First-principles data

ordered W$_{0.25}$Mo$_{0.75}$Te$_2$ [Imm2]
functional: rev-vdW-DF2
distance from Mo to its farthest first-shell neighbor: 2.734 angstrom

KO$_3$Br [R3m]
functional: GGA-PBEsol
volume: 16.6 Å³/atom
observed: volume 16.95 Å³/atom (diffraction)

ordered NbSe$_{0.5}$S$_{0.5}$ [P-6m2]
functional: GGA-PBEsol
volume: 16.2 Å³/atom

InGaAl2N4 [Cm], -1.2% uniaxial strain along [010]
functional: GGA-PBEsol
minimum optical phonon frequency ω$_{min}$ at the Γ point (imaginary modes negative): 112.0 cm-1
direction-averaged optical dielectric constant: 5.599
directionally averaged long-wavelength refractive index: 2.366

W$_3$GeSn$_5$ [Fmm2]
functional: GGA-PBE
E$_f$: 0.40 eV atom⁻¹

TiTaNb$_5$Ru$_7$ [Amm2]
functional: GGA-PBE
E$_f$: -0.30 eV atom⁻¹

CuMnZr$_2$F$_{11}$ [C2/m]
functional: r²SCAN
maximum atom-resolved spin moment: 4.640 μ_B

AgIn [P4/mmm], -0.5% biaxial strain in the (100) plane
functional: PET-OMat-S (machine-learned potential)
volume: 21.0 Å³/atom

ordered Zn$_{0.875}$Hg$_{0.125}$Se$_{0.75}$Te$_{0.25}$ [Amm2]
functional: PBE+D3
remark: doubtful: the cell isn't fully relaxed
E$_f$: -0.57 eV atom⁻¹

SiO$_2$ [P1], -1% biaxial strain in the (001) plane
functional: LDA
electron effective mass: 2.90 m_0
observed: SiO2 (amorphous): electron mass 0.5 m_e (film, tunnelling effective mass, thermally grown thin oxide, Fowler-Nordheim tunnelling)

GeSc$_2$Se$_2$Te$_2$ [Imm2]
functional: GGA-PBEsol
remark: doubtful: the gap is so narrow that the bands may be inverted
harmonic mean of the directional hole effective masses: 0.246 m_0

TlO$_4$Cl [F-43m], +3% biaxial strain in the (001) plane, other dimensions held
functional: LDA
electron effective mass: 0.75 m_0

SnMgO$_2$, 2D sheet, -2% biaxial strain in its plane
functional: GGA-PBEsol
remark: doubtful
harmonic mean of the directional hole effective masses: 1.631 m_0

BiNbSb2O10 [Pm]
functional: GGA-PBEsol
E$_f$: -1.48 eV atom⁻¹

Hf2NbTiO8 [P-4m2], on the lattice of Hf2GeTiO8
functional: GGA-PBE
maximum atom-resolved spin moment: 0.382 μ_B

CrNbO$_2$S$_2$ [Cmmm]
functional: GGA-PBE
E$_f$: -1.42 eV atom⁻¹

Tl [P6$_3$/mmc], -1% biaxial strain in the (0001) plane
functional: r²SCAN
remark: doubtful: the k-mesh, or the interpolation on it, may be too coarse
minimum optical phonon frequency ω$_{min}$ at the Γ point (imaginary modes negative): 30.00 cm-1

CuGe$_3$Te$_4$ [Cmmm]
functional: LDA
average DOS within approximately ±0.2 eV of the Fermi level: 0.432 states/eV per atom

MnCoGa2 [I4/mmm], -2.25% uniaxial strain along [001]
functional: GGA-PBEsol
mean ε$_{trans}$: 0.902 %

VNbO$_4$ [Cmmm], +1% biaxial strain in the (001) plane
functional: GGA-PBEsol
volume: 10.9 Å³/atom

Pd$_2$NCl [P-4m2]
functional: GGA-PBEsol
K$_0$: 124 GPa

NaRbNbSe$_2$ [P3m1]
functional: PET-OMat-S (machine-learned potential)
Hill-averaged shear modulus G$_H$: 7.82 GPa
E$_{VRH}$: 21.01 GPa
second-order elastic constant C$_{11}$: 42.74 GPa
second-order elastic constant C$_{12}$: 17.63 GPa
second-order elastic constant C$_{13}$: 10.57 GPa
second-order elastic constant C$_{33}$: 38.94 GPa

BaSrHf2O6 [P4/mmm], +0.5% uniaxial strain along [001]
functional: r²SCAN
a-axis lattice constant: 4.130 angstrom
cell parameter along the c axis: 8.310 angstrom
mass per unit volume: 7.941 g/cm³
average distance from each atom to its closest neighbor: 2.233 angstrom
shortest Hf–X distance (X in the first shell): 2.049 angstrom
distance from Hf to its farthest first-shell neighbor: 2.106 angstrom

PbGeCO [P3m1]
functional: rev-vdW-DF2
volume: 16.2 Å³/atom

MgSnCTe [R3m]
functional: rSCAN
average DOS within approximately ±0.2 eV of the Fermi level: 0.083 states/eV per atom

Cs$_2$SbNbO$_6$ [P4/mmm]
functional: GGA-PBE
remark: doubtful
second-order elastic constant C$_{44}$: 97.85 GPa
ν$_H$: 0.183
aggregate compressional wave velocity V$_P$: 6.131 km/s
v$_t$ (polycrystal): 3.818 km/s
Θ$_D$ (elastic): 508.0 K

Be$_5$CoO$_6$ [Cm]
functional: AM05
remark: not the ground state
maximum atom-resolved spin moment: 2.392 μ_B

MgIn2O4 [Fd-3m], on the lattice of CdIn2O4
functional: LDA
remark: without LO-TO splitting
highest-frequency Γ mode without LO–TO splitting: 530 cm-1

TiHf$_2$C$_2$N [I4mm], -4.5% uniaxial strain along [110]
functional: GGA-PBEsol
mean ε$_{trans}$: 0.819 %

PbSiGe$_2$ [R3m]
functional: GGA-PBE
volume: 27.2 Å³/atom

MnCoS2 [R-3m], -2% uniaxial strain along [0001]
functional: CHGNet 0.3.0 (machine-learned potential)
volume: 14.0 Å³/atom

ReTaAs$_3$ [Cm], +2% biaxial strain in the (100) plane
functional: GGA-PBEsol
a-axis lattice constant: 13.37 angstrom
lattice parameter b: 3.344 angstrom
cell parameter along the c axis: 9.791 angstrom
mass per unit volume: 11.03 g/cm³
average distance from each atom to its closest neighbor: 2.538 angstrom
shortest Ta–X distance (X in the first shell): 2.543 angstrom